First-principles data

## sodium tantalum bismuth oxide Na₂TaBiO₆ (space group #146), +0.8% (0001) biaxial strain
DFT-HSE06 results
computed electronic band gap: 2.65 eV

## Zn₂CdSSe₂ (space group #8)
DFT-HSE06 results
computed electronic band gap: 2.11 eV

## InS (indium monosulfide) (space group #58), -1% (100) biaxial strain
optB88-vdW results
computed electronic band gap: 0.88 eV
lab value: unstrained InS (Pnnm): band gap 1.9 eV (single crystal, 300 K, optical measurements)

## Ti-Pd-Zn compound Ti₂PdZn (space group #139)
WC results
computed electronic band gap: 0.00 eV